- Ag2Tl2GeTe4 [#42], (2 1 0) face: r2SCAN surface energy 0.21 J/m²
- scheelite-type TcKO4 [#88]: an optimally tuned hybrid (PBE-based, with a spin-orbit correction) calculated excess of the least direct gap over the band gap, by the optimally tuned hybrid 0.00 eV
- schiavinatoite (NbBO4): HSE06 volume 8.8 Å³ per atom [experimental value: volume = 8.81 Å³/atom (diffraction)]
- PON [I212121]: r2SCAN formation energy -1.28 eV per atom [experimental value: PON (alloy, I-42d): formation enthalpy = -371.7 kJ/mol (298 K, high-temperature solution calorimetry in sodium molybdate melt)]
- InNaO2 [#166]: HSE06 calculated least direct gap 3.74 eV, calculated band gap with spin-orbit coupling 3.65 eV [experimental value: band gap = 3.9 eV (powder)]
- SnCr47C48 [#189]: r2SCAN density 6.55 g/cm³, energy above competing phases 150 meV/atom, cohesive energy 5.40 eV/atom, states at Fermi level 0.34 per eV per atom
- MgMoTeO6 [P21212]: r2SCAN+rVV10 net magnetic moment 0.00 μB per atom
- SnTi4Sb [#107], (0 0 1) face: r2SCAN (remark: on the second side of (001), next to Ti) energy of H2O's fragments side by side in r2SCAN -1.02 eV